BaTi2O5 in Pmmn by PET-MAD-S 1.6 (machine-learned potential) (remark: without LO-TO splitting) -> ω_max(Γ) 889 cm-1; vs observed: BaTi2O5 (C2): highest zone-centre phonon 881.5 cm⁻¹ (confocal Raman)
rhombohedral perovskite lanthanum aluminium oxide, (0001) in-plane biaxial strain of -1.5% by PBEsol -> static dielectric constant 26.3; vs observed: unstrained LaAlO3 (perovskite, R-3c): static permittivity 23 (ceramic, at microwave frequency)
Ni3Ca2 in P-3m1, No. 164 by WC -> calculated band-gap energy 0.00 eV
Mg4IrPdLa2 in Amm2, No. 38 by HSE12+SOC -> calculated band-gap energy 0.00 eV